{"compound": "NaCl-type thorium nitride", "method": "r2SCAN", "volume [Å^3/atom]": 17.3, "experiment": "volume 17.07 Å³/atom (diffraction)"}
{"compound": "Li4RaSb2", "space_group": "R-3m", "system": "+1% biaxial strain in the (0001) plane", "method": "PET-MAD-S 1.6 (machine-learned potential)", "E_strain [meV/atom]": 1.078, "mean in-plane stress (negative in compression) [GPa]": 0.658}